Computed values

Experimentally, BN (hexagonal layered, P63/mmc) has a smallest direct gap of 6.36 eV (film, 300 K, photocurrent excitation spectroscopy). With GW (G0W0 from PBE), we obtain for hexagonal BN (uniaxial ε_[11̄00] = +3.6%, ε⊥ = 0) a calculated lowest direct band-gap energy E_dir of 4.881 eV. Measurements on Pt2Si (I4/mmm) find a volume of 15.49 Å³/atom (diffraction). With PET-OMat-S (machine-learned potential), we obtain for Pt₂Si (#58) a volume of 15.6 Å³/atom. With GGA-PBE, we obtain for α-quartz GeO₂ an energy difference ΔE vs. the rutile-type polymorph of -2.25 meV/atom. Calculations on ordered Sn₀.₂₅Si₀.₂₅Ge₀.₅ (#166) ((0001)-plane biaxial strain: +0.75%) with TPSS yield a DOS near EF (about ±0.2 eV) of 0.180 states/eV per atom. Calculations on W₂HfN₃ (#164) with revPBE yield a calculated band gap of 0.00 eV. With HSE06@PBE, we obtain for Pb₃Zn₃Sb₂WO₁₄ (#150) a calculated band gap of 3.64 eV. With GGA-PBEsol, we obtain for MnNa₅O₅ (#15) (NSP calculation) a cell parameter a of 6.088 angstrom, a lattice parameter b of 10.04 angstrom, a unit-cell edge length c of 9.692 angstrom, a ρ_calc of 2.937 g/cm^3 and a mean nearest-neighbor separation of 1.995 angstrom. Calculations on Sc₃YAs₄ (#166) with optB88-vdW yield a DOS near EF (about ±0.2 eV) of 0.126 states/eV per atom. Calculations on NiFeZnO₄ (#74) ((100)-plane biaxial strain: +1%) with optB88-vdW yield a DOS near EF (about ±0.4 eV) of 0.470 states/eV per atom and a maximum local spin moment of 1.360 μ_B. When Ag2S (low-temperature monoclinic, P21/c) is measured, the band gap is 1.0 eV (298 K). Calculations on Ag₂S (#225) with B3LYP (remark: doubtful: the k-mesh, or the interpolation on it, may be too coarse) yield a calculated lowest direct band-gap energy E_dir of 0.422 eV. Calculations on Ti₃SrBa₂O₉ (#8) with r2SCAN meta-GGA yield a calculated band gap of 2.56 eV. Calculations on Zr4TiN5 (C2/m) with rVV10 yield a DOS near EF (about ±0.2 eV) of 0.389 states/eV per atom. With PET-OMAD-S+D3(BJ) (machine-learned potential), we obtain for Al₂Te₃ (#169) a volume of 28.8 Å³/atom. Calculations on Hf₂PbBaO₆ (#123) with HSE06@PBE yield a calculated band gap of 4.89 eV. Calculations on ordered Sn₀.₅Ge₀.₅C₃ (#111) with GFN1-xTB (tight binding) yield a shear modulus (VRH average) of 162.9 GPa, a Hill-averaged Young's modulus of 409.2 GPa, an elastic constant C11 of 402.6 GPa, an elastic constant C12 of 225.6 GPa and an elastic constant C13 of 183.9 GPa. Calculations on Fe2CoNi (Pmmm) (+2% biaxial strain in the (100) plane) with MACE-MPA-0 (machine-learned potential) yield a volume of 11.8 Å³/atom. With GGA-PBE, we obtain for ordered NiGe₀.₅Si₀.₅ (#4) ((001)-plane biaxial strain: +1%) a DOS near EF (about ±0.2 eV) of 0.361 states/eV per atom. Calculations on a two-dimensional structure of VPBr (biaxial in-plane strain ε = +2%) with GGA-PBE yield a DOS near EF (about ±0.2 eV) of 0.884 states/eV per atom and a maximum local spin moment of 0.144 μ_B. Calculations on CaPbF4 (R-3m) with PET-MAD-S 1.6 (machine-learned potential) yield a B0 of 78 GPa. Calculations on Mo₂WTaP₄ (#38) with r2SCAN meta-GGA yield a volume of 14.8 Å³/atom. Calculations on cubic perovskite YAlO3 (Pm-3m) (at 10 GPa) with GGA-PBEsol yield a calculated lowest direct band-gap energy E_dir of 3.409 eV. Calculations on ZrHfS₂Se₂ (#1) (ordered, space group P1, 67% unlike pairs) with GGA-PBE (remark: doubtful: it includes the strain energy of another functional's geometry) yield a relative energy vs. the C2 ordering with 67% heteroatomic pairs of 0.192 meV/atom. With revTPSS, we obtain for Ni₂PtSi₆ (#139) (external pressure of 4.5 GPa) a calculated band gap of 0.00 eV. Experiment gives unstrained B (β-rhombohedral, R-3m) a hole mass of 1.8 m_e. With DFT-LDA, we obtain for alpha-B (#166) ((101̄0)-plane biaxial strain: -0.8%) a hole eff. mass (directional harmonic avg.) of 0.283 mₑ. With PET-OMat-S (machine-learned potential), we obtain for IrNiSi (F-43m) an elastic constant C11 of 214.8 GPa, an elastic constant C12 of 220.6 GPa and an elastic constant C44 of -48.87 GPa. Calculations on Fe₃Mn (#123) with GGA-PBE yield a cell parameter a of 4.008 angstrom, a unit-cell edge length c of 2.796 angstrom, a ρ_calc of 8.223 g/cm^3 and a mean nearest-neighbor separation of 2.444 angstrom. Calculations on CuZnO2 (P3m1) with GGA-PBE yield a volume of 12.1 Å³/atom. With PBE+U, we obtain for Co₂K₂F₇ (#5) a volume of 14.9 Å³/atom. Experimentally, unstrained Sc2O3 (Ia-3) has a volume of 11.80 Å³/atom (diffraction). Calculations on Sc₂O₃ (#12) (uniaxial strain ε = -3.6% along [001]) with GGA-PBEsol yield a volume of 11.7 Å³/atom. As measured, PbTe (Fm-3m) at ambient pressure has a volume of 33.73 Å³/atom (diffraction). Calculations on rock-salt PbTe (Fm-3m) (at 0.5 GPa) with DFT-LDA yield a volume of 31.7 Å³/atom. Calculations on HfTi₃CN₃ (#160) ((0001)-plane biaxial strain: +3%) with PET-OMAD-S (machine-learned potential) yield a strain energy of 24.50 meV/atom and an average in-plane stress (σxx + σyy)/2 (tensile > 0) of 12.88 GPa. In experiments on Y2O3 (Ia-3), the optical gap is 5.61 eV (polycrystal, Tauc analysis of the UV absorption edge). With GW (G0W0 from PBE), we obtain for A-type Y2O3 (P-3m1) a calculated band gap of 5.84 eV.